Computed values

| Crystal | Symmetry | System | Theory | Remark | Formation enthalpy [eV per atom] | observed |
|---|---|---|---|---|---|---|
| monoclinic MoCrSi2 | P21 | - | PET-OMat-S (machine-learned potential) | - | -0.29 | - |
| trigonal Mo3RuPd2Si3 | P3m1 | - | WC | doubtful: it includes the strain energy of another functional's geometry | 0.06 | - |
| orthorhombic Ti3NbSi4 | Pmmm | - | GGA-PBE | - | -0.47 | - |
| tetragonal Fe2Co2PtNi | P4mm | - | GGA-PBE | - | -0.06 | - |
| hexagonal Gd2Au2GaBi | P-6m2 | - | SevenNet-0 (machine-learned potential) | - | -0.73 | - |
| Na2ClF | P4/mmm | - | PET-MAD-S 1.6 (machine-learned potential) | - | -2.40 | - |
| tetragonal RuCoNi2Si8 | P4mm | - | LDA | doubtful: it includes the strain energy of another functional's geometry | -0.48 | - |
| monoclinic SnWO5 | Pm | - | TPSS | doubtful: it includes the strain energy of another functional's geometry | -1.74 | - |
| orthorhombic Mn2Ni5P7 | Cmc21 | - | GGA-PBE | - | -0.47 | - |
| hexagonal HoCo6Ge6 | P6/mmm | - | GGA-PBE | - | -0.34 | - |
| cubic CoPt | Pm-3m | - | GGA-PBE | - | 0.09 | CoPt (P4/mmm): formation enthalpy -25 kJ/mol (thermochemical compilation) |
| rhombohedral Pb3Si | R3m | - | GGA-PBE | - | 0.39 | - |
| orthorhombic RbKV2F8 | Pmmn | - | PBE+U | - | -3.23 | - |
| monoclinic RbBiO2 | C2/c | - | revPBE | doubtful: it includes the strain energy of another functional's geometry | -1.25 | - |
| hexagonal V6PbGe | P-6m2 | - | GGA-PBEsol | - | 0.04 | - |
| monoclinic InAlGa2Se6 | Cm | - | LDA | - | -0.58 | - |
| trigonal ZrSnS2Se2 | P3m1 | - | LAK | doubtful: it includes the strain energy of another functional's geometry | -1.03 | - |
| GeInSbTe4 | - | sheet | r²SCAN | doubtful: it includes the strain energy of another functional's geometry | -0.16 | - |
| Ga2AlPAs2 | I-4m2 | - | PBE+D3(BJ) | doubtful: it includes the strain energy of another functional's geometry | -0.39 | - |
| BaSrTi2O6 | Fm-3m | - | GGA-PBEsol | - | -3.20 | - |
| TlGaSeTe | P42/mcm | - | LDA | - | -0.43 | - |
| Sn5Ge3O8 | Cm | - | rVV10 | - | -1.35 | - |
| Mn2AlB2 MAB phase | Cmmm | - | GGA-PBEsol | doubtful: it includes the strain energy of another functional's geometry | -0.50 | - |
| SrCu2Sb2 | P-4m2 | - | LDA | - | 0.00 | - |